Rb$_{2}$PbGeO$_{4}$ (C2) by PBE0@PBE -> calculated min. direct gap 4.687 eV
Sn (C2/m), at 0.5 GPa by DFT (LDA) -> N(E) within ~0.4 eV of E$_{F}$ 0.467 states/eV per atom
CsRbZrF6 (P-3m1), +0.75% uniaxial strain along [1-100] by DFT (r2SCAN) -> mean atomic volume 18 A^3/atom
AgAsO$_{2}$ (C2), +1% uniaxial strain along [001] by DFT (PBEsol) -> distance from silver to the furthest atom in its first coordination sphere 2.607 angstrom, strain averaged over the two transverse directions -0.279 %
MnFePtCo (Pmmm), -1% biaxial strain in the (100) plane by DFT (PBEsol) -> magnetic moment 0.0 μB per atom
In5AlAs4P2 (Pmm2) by DFT (r2SCAN) -> unit-cell parameter a 4.208 angstrom, cell length b 12.68 angstrom, unit cell dimension c 5.959 angstrom, ρ 5.029 g/cm^3, avg. NN distance r$_{NN}$ 2.536 angstrom
TiMn$_{5}$Sn$_{2}$ (Amm2) by RPBE (remark: doubtful) -> N(E) within ~0.2 eV of E$_{F}$ 0.785 states/eV per atom, spin polarization near E$_{F}$ -15.45 %, maximum local spin moment 2.495 Bohr magnetons
Na$_{2}$Se (P6$_{3}$/mmc) by GW (G0W0@PBE) -> calculated bandgap energy 2.3 eV
WTiO$_{4}$ (I$\bar{4}$m2) by DFT (PBE) -> N(E) within ~0.2 eV of E$_{F}$ 0.338 states/eV per atom, VRH shear modulus G 90.53 GPa, aggregate Young's modulus Y (VRH) 232.0 GPa, C$_{11}$ 488.4 GPa, C$_{12}$ 199.8 GPa, C$_{13}$ 45.78 GPa
wurtzite AlAs (P63mc), on the lattice of GaAs by GFN1-xTB (tight binding) -> VRH shear modulus G 25.83 GPa, aggregate Young's modulus Y (VRH) 61.87 GPa, C$_{11}$ 71.04 GPa, C$_{12}$ 19.40 GPa, C$_{13}$ 9.87 GPa, C$_{33}$ 87.04 GPa [lab value: unstrained AlAs (F-43m): shear modulus = 44 GPa, Young's modulus = 116 GPa]
LaRe$_{3}$Si$_{2}$ (P6/mmm), +2% biaxial strain in the (0001) plane by PET-OMAD-S (machine-learned potential) -> strain-induced change in total energy 14.48 meV atom⁻¹, average in-plane stress (σ$_{xx}$ + σ$_{yy}$)/2 (tensile > 0) 6.521 GPa
WVS2Se2 (P3m1), +3% biaxial strain in the (0001) plane by PBE+D3(BJ) -> unit-cell parameter a 3.311 angstrom, unit cell dimension c 12.05 angstrom, ρ 6.629 g/cm^3, avg. NN distance r$_{NN}$ 2.441 angstrom, smallest first-neighbour distance of selenium 2.511 angstrom, distance from selenium to the furthest atom in its first coordination sphere 2.551 angstrom
Mg$_{2}$Cd$_{4}$SeTe$_{5}$ (Pmm2) by DFT (PBEsol) (remark: doubtful) -> average high-frequency dielectric constant 7.520, direction-averaged n(0) 2.742
PbZrO$_{3}$ (P4mm), -2% biaxial strain in the (001) plane by DFT (PBEsol) (remark: doubtful) -> strain-induced change in total energy 7.543 meV atom⁻¹
GeSc2SeTe3 (Imm2) by DFT (PBEsol) -> formation energy -0.9 eV per atom
SiNbCN (P4/mmm) by MACE-MPA-0 (machine-learned potential) -> mean atomic volume 11 A^3/atom
Hf$_{2}$TiVO$_{8}$ (Cm) by DFT (PBEsol) (remark: doubtful) -> hole effective mass (harmonic mean over directions) 6.082 m_0
hexagonal GaP, +3% biaxial strain in the (11-20) plane by GFN1-xTB (tight binding) -> mean atomic volume 24 A^3/atom [lab value: unstrained GaP (F-43m): volume = 20.24 Å³/atom (diffraction)]
Ta4PI (P4mm) by rev-vdW-DF2 (remark: doubtful) -> avg. NN distance r$_{NN}$ 2.738 angstrom
ordered MnS$_{0.5}$Se$_{0.5}$ (P3m1) by hybrid DFT (HSE06) (remark: not the ground state) -> magnetic moment 2.5 μB per atom
MgCdF4 (Cmmm) by DFT (PBE) -> calculated bandgap energy 4.1 eV
HfZrSiGeO$_{8}$ (I$\bar{4}$m2) by MACE-MPA-0 (machine-learned potential) -> formation energy -3.0 eV per atom
C15 CaPt$_{2}$, at 1.5 GPa by DFT (r2SCAN) -> N(E) within ~0.2 eV of E$_{F}$ 0.656 states/eV per atom
K$_{2}$Te (Fm$\bar{3}$m), at 4 GPa by PET-OMAD-S (machine-learned potential) -> mean atomic volume 36 A^3/atom [lab value: K2Te (Fm-3m) at ambient pressure: volume = 45.15 Å³/atom (diffraction)]
tetragonal BaTiO3 (P4mm), +2.4% uniaxial strain along [001] by DFT (r2SCAN) -> calculated bandgap energy 2.1 eV [lab value: unstrained BaTiO3 (tetragonal, P4mm): band gap = 3.3 eV]
ordered MoS$_{1.75}$Se$_{0.25}$ (P3m1) by PBE+D3(BJ) -> unit-cell parameter a 3.163 angstrom, unit cell dimension c 24.30 angstrom, ρ 5.418 g/cm^3, avg. NN distance r$_{NN}$ 2.410 angstrom, smallest first-neighbour distance of sulfur 2.393 angstrom, distance from sulfur to the furthest atom in its first coordination sphere 2.402 angstrom
Ag$_{2}$InGaO$_{4}$ (P2/m) by MACE-MPA-0 (machine-learned potential) -> lowest optical-branch frequency at the BZ center (negative for an imaginary mode) 68.25 1/cm
Li$_{2}$Cr$_{3}$NbO$_{8}$ (Cc) by DFT (r2SCAN) -> maximum local spin moment 2.850 Bohr magnetons
ZnFe$_{2}$Se$_{4}$ (Fd$\bar{3}$m) by DFT (PBE) -> magnetic moment 0.3 μB per atom
γ-Ca2SiO4 (Pnma), -1.2% biaxial strain in the (010) plane by DFT (PBEsol) -> mean atomic volume 13 A^3/atom [lab value: unstrained Ca2SiO4 (Pnma): volume = 13.72 Å³/atom (diffraction)]
PdNi (P-3m1), -1% biaxial strain in the (0001) plane by DFT (PBEsol) -> mean atomic volume 13 A^3/atom
CoCu (R$\bar{3}$m) by DFT (PBEsol) -> magnetic moment 0.8 μB per atom